1. Ba2ZrPbO6 (space group P4/mmm): MACE-MPA-0+D3(BJ) (machine-learned potential) lowest Γ-point phonon frequency excluding acoustic modes (imaginary reported as negative) -64.56 cm^-1
2. TiSnS4, two-dimensional crystal: WC WF 6.3 eV
3. Sc2InAlN4 (space group C2/m), +1.5% [100]/[010] shear strain: PET-OMat-S+D3(BJ) (machine-learned potential) E(ε) − E(0) 0.712 meV per atom, shear stress 1.412 GPa
4. Ti2CdPb (space group Pmmm), biaxially strained by +0.75% in the (001) plane: DFT (PBE) lowest Γ-point phonon frequency excluding acoustic modes (imaginary reported as negative) 63.50 cm^-1
5. CdZnSSe (space group Pmm2), under an applied pressure of 1 GPa: DFT (PBEsol) a-axis length 3.981 Å, lattice parameter b 4.034 Å, c lattice constant 5.762 Å, density ρ 5.184 g cm⁻³, mean nearest-neighbour (NN) spacing 2.407 Å, min. Se–1NN distance 2.431 Å
6. In2PAs (space group P-4m2), at 1 GPa: DFT-LDA lowest Γ-point phonon frequency excluding acoustic modes (imaginary reported as negative) 54.85 cm^-1
7. sodium metaniobate (NaNbO3) (space group Amm2): GW (G0W0@PBE) calculated E_g^dir 4.362 eV; vs experiment: NaNbO3 (Pbcm): smallest direct gap 4.45 eV (295 K, spectroscopic ellipsometry)
8. FeB-type TiSi (space group Pnma), +3% biaxial strain in the (001) plane: r2SCAN meta-GGA electronic density of states near the Fermi level (within about 0.2 eV) 0.280 states/eV per atom